With PET-OMat-S (machine-learned potential), we obtain for trigonal CaZn2P2 (No. 164) (-3% uniaxial deformation along [0001]) a volume of 19.0 Å³ per atom. Experiment gives unstrained CaZn2P2 (P-3m1) a volume of 19.31 Å³/atom (diffraction).
With PBEsol, we obtain for cubic ScNi (No. 221) a volume of 15.2 Å³ per atom. Experimentally, it has a volume of 15.94 Å³/atom (diffraction).